Calculated properties

[HSE06] β-BeO: average volume per atom = 7.1 Å³/atom; vs experimental value: volume 6.97 Å³/atom (diffraction)
[PET-MAD-S 1.6 (machine-learned potential)] orthorhombic Ir3 Mg2 Zn3 [Amm2]: arithmetic mean of the Voigt and Reuss shear moduli = 69.28 GPa, Hill-averaged Young's modulus = 179.7 GPa, ν_VRH = 0.297, polycrystalline P-wave velocity = 4.566 km s⁻¹, polycrystalline transverse sound velocity = 2.454 km s⁻¹, elastic-constant Debye temperature T_D = 332.1 K
[HSE06+D3] hexagonal Br2 F1 La1 [P63/mmc], under uniaxial strain of +0.75% in the [11-20] direction (remark: without LO-TO splitting): ω_max(Γ) = 302 cm⁻¹
[PBEsol on HSE06 bands+SOC] MgGa2GeN4 [Pm]: directionally averaged electron mobility at 300 K = 1060 cm²/(V s), p-type carrier mobility at 300 K (orientational average) = 18.40 cm²/(V s)